Simulation summary

barium holmium niobate (Ba2HoNbO6) (space group Fm-3m) by r2SCAN shifted to the HSE06 gap (remark: 4f levels left out) -> refractive index n (λ → ∞) 2.06, optical permittivity ε_opt 4.23, refractive index at a wavelength of 589 nm 2.10, Abbe number (ν_d) 31, direct absorption edge (α = 1 μm⁻¹) 4.72 eV, computed absorption onset relative to the band gap 0.22 eV
KYGeCl6 (space group P-31c) by r2SCAN+rVV10 shifted to the HSE06 gap -> refractive index n (λ → ∞) 1.81, optical permittivity ε_opt 3.29, refractive index at a wavelength of 589 nm 1.86, double refraction at long wavelengths 0.048, birefringence Δn at 589 nm 0.057, Abbe number (ν_d) 24
Na2Au2ThTe4 (space group C2/m) by r2SCAN shifted to the HSE06 gap + SOC -> refractive index n (λ → ∞) 3.17, optical permittivity ε_opt 10.1, refractive index at a wavelength of 589 nm 3.67, double refraction at long wavelengths 0.221, birefringence Δn at 589 nm 0.167, direct absorption edge (α = 1 μm⁻¹) 1.05 eV
ordered TlOBr0.5Cl0.5 (space group Pmm2) by r2SCAN+rVV10 shifted to the HSE06 gap -> refractive index n (λ → ∞) 2.22, optical permittivity ε_opt 4.92, refractive index at a wavelength of 589 nm 2.47, double refraction at long wavelengths 0.123, birefringence Δn at 589 nm 0.079, direct absorption edge (α = 1 μm⁻¹) 2.05 eV
KMnF4·H2O (space group C2/c) by r2SCAN+U shifted to the HSE06 gap -> refractive index n (λ → ∞) 1.49, optical permittivity ε_opt 2.23, refractive index at a wavelength of 589 nm 1.51, double refraction at long wavelengths 0.073, birefringence Δn at 589 nm 0.077, Abbe number (ν_d) 52
Li3MnTaO6 (space group C2) by r2SCAN+U shifted to the HSE06 gap -> refractive index n (λ → ∞) 2.08, optical permittivity ε_opt 4.31, refractive index at a wavelength of 589 nm 2.14, double refraction at long wavelengths 0.092, birefringence Δn at 589 nm 0.109, Abbe number (ν_d) 21
CsRbSbF5 (space group Cmcm) by r2SCAN shifted to the HSE06 gap -> refractive index n (λ → ∞) 1.57, optical permittivity ε_opt 2.45, refractive index at a wavelength of 589 nm 1.58, double refraction at long wavelengths 0.054, birefringence Δn at 589 nm 0.058, Abbe number (ν_d) 45
molybdenum disulfide (MoS2) (space group P-6m2) by r2SCAN+rVV10 shifted to the HSE06 gap -> refractive index n (λ → ∞) 3.39, optical permittivity ε_opt 11.5, refractive index at a wavelength of 589 nm 4.37, double refraction at long wavelengths 0.807, birefringence Δn at 589 nm 1.859, direct absorption edge (α = 1 μm⁻¹) 2.10 eV; vs expt.: MoS2 (P63/mmc): electronic permittivity = 6.2 (single crystal, along c, oscillator fit to polarized infrared reflectance); MoS2 (hexagonal, P63/mmc): refractive index = 4.7 (at 589 nm, single value for anisotropic crystal); MoS2 (layered, uniaxial, P63/mmc): size of the birefringence = 1.34 (at 1550 nm, optically negative, spectroscopic ellipsometry)
CsS3 (space group P-1) by r2SCAN+rVV10 shifted to the HSE06 gap -> refractive index n (λ → ∞) 2.12, optical permittivity ε_opt 4.51, refractive index at a wavelength of 589 nm 2.28, double refraction at long wavelengths 0.405, birefringence Δn at 589 nm 0.551, direct absorption edge (α = 1 μm⁻¹) 2.72 eV
half-Heusler LiAlSn (space group F-43m) by r2SCAN shifted to the HSE06 gap -> refractive index n (λ → ∞) 4.31, optical permittivity ε_opt 18.5, refractive index at a wavelength of 589 nm 5.46, direct absorption edge (α = 1 μm⁻¹) 1.73 eV, computed absorption onset relative to the band gap 1.27 eV, direct absorption edge (α = 10 μm⁻¹) 1.74 eV
Na3DyBr6 (space group R3) by r2SCAN+rVV10 shifted to the HSE06 gap -> refractive index n (λ → ∞) 1.75, optical permittivity ε_opt 3.06, refractive index at a wavelength of 589 nm 1.78, double refraction at long wavelengths 0.001, birefringence Δn at 589 nm 0.001, Abbe number (ν_d) 32
In(NO3)3·5H2O (space group C2/c) by r2SCAN+rVV10 shifted to the HSE06 gap -> refractive index n (λ → ∞) 1.59, optical permittivity ε_opt 2.52, refractive index at a wavelength of 589 nm 1.61, double refraction at long wavelengths 0.077, birefringence Δn at 589 nm 0.083, Abbe number (ν_d) 47
Ba2Nd2Cu2Ti2O11 (space group P4/mmm) by r2SCAN shifted to the HSE06 gap -> refractive index n (λ → ∞) 2.24, optical permittivity ε_opt 5.02, refractive index at a wavelength of 589 nm 2.36, double refraction at long wavelengths 0.202, birefringence Δn at 589 nm 0.300, Abbe number (ν_d) 12
YCoO3 (space group Pnma) by r2SCAN+U shifted to the HSE06 gap -> refractive index n (λ → ∞) 2.34, optical permittivity ε_opt 5.48, refractive index at a wavelength of 589 nm 2.47, double refraction at long wavelengths 0.045, birefringence Δn at 589 nm 0.056, Abbe number (ν_d) 12
Sr3TeO4Br2 (space group Amm2) by r2SCAN shifted to the HSE06 gap -> refractive index n (λ → ∞) 1.85, optical permittivity ε_opt 3.42, refractive index at a wavelength of 589 nm 1.88, double refraction at long wavelengths 0.099, birefringence Δn at 589 nm 0.107, Abbe number (ν_d) 35
beta-MnS (space group F-43m) by r2SCAN shifted to the HSE06 gap -> refractive index n (λ → ∞) 2.31, optical permittivity ε_opt 5.34, refractive index at a wavelength of 589 nm 2.43, Abbe number (ν_d) 14, direct absorption edge (α = 1 μm⁻¹) 3.68 eV, computed absorption onset relative to the band gap 0.32 eV; vs expt.: MnS (Fm-3m): refractive index = 2.7 (at 589 nm, 6-coordinate polymorph); MnS (α): electronic permittivity = 6.8 (polycrystal, polished pressed powder, infrared reflectivity dispersion analysis)
C7H7NO2S (space group P21/c) by r2SCAN+rVV10 shifted to the HSE06 gap -> refractive index n (λ → ∞) 2.03, optical permittivity ε_opt 4.11, refractive index at a wavelength of 589 nm 2.30, double refraction at long wavelengths 0.743, birefringence Δn at 589 nm 1.143, Abbe number (ν_d) 2.9
C13H11CoNO6 (space group P-1) by r2SCAN+rVV10 shifted to the HSE06 gap -> refractive index n (λ → ∞) 1.76, optical permittivity ε_opt 3.10, refractive index at a wavelength of 589 nm 1.80, double refraction at long wavelengths 0.398, birefringence Δn at 589 nm 0.441, Abbe number (ν_d) 26
TlMgCrF6 (space group Ima2) by r2SCAN+U shifted to the HSE06 gap -> refractive index n (λ → ∞) 1.56, optical permittivity ε_opt 2.44, refractive index at a wavelength of 589 nm 1.58, double refraction at long wavelengths 0.008, birefringence Δn at 589 nm 0.009, Abbe number (ν_d) 52
Cs2Ag2ZrSe4 (space group C222) by r2SCAN+rVV10 shifted to the HSE06 gap -> refractive index n (λ → ∞) 2.30, optical permittivity ε_opt 5.27, refractive index at a wavelength of 589 nm 2.45, double refraction at long wavelengths 0.052, birefringence Δn at 589 nm 0.061, Abbe number (ν_d) 10
Cs2NiVSe4 (space group C2/c) by r2SCAN+rVV10 shifted to the HSE06 gap -> refractive index n (λ → ∞) 2.35, optical permittivity ε_opt 5.51, refractive index at a wavelength of 589 nm 2.53, double refraction at long wavelengths 0.395, birefringence Δn at 589 nm 0.579, direct absorption edge (α = 1 μm⁻¹) 1.97 eV
Rb3K2AuP2 (space group R-3m) by r2SCAN+rVV10 shifted to the HSE06 gap -> refractive index n (λ → ∞) 2.42, optical permittivity ε_opt 5.88, refractive index at a wavelength of 589 nm 2.92, double refraction at long wavelengths 0.486, birefringence Δn at 589 nm 0.912, direct absorption edge (α = 1 μm⁻¹) 2.27 eV
SrAc2H4S2 (space group I4/mmm) by r2SCAN shifted to the HSE06 gap -> refractive index n (λ → ∞) 2.24, optical permittivity ε_opt 5.02, refractive index at a wavelength of 589 nm 2.34, double refraction at long wavelengths 0.015, birefringence Δn at 589 nm 0.007, direct absorption edge (α = 1 μm⁻¹) 3.73 eV
C30H38N4O6S2 (space group P-1) by r2SCAN+rVV10 shifted to the HSE06 gap -> refractive index n (λ → ∞) 1.73, optical permittivity ε_opt 3.00, refractive index at a wavelength of 589 nm 1.77, double refraction at long wavelengths 0.184, birefringence Δn at 589 nm 0.211, Abbe number (ν_d) 24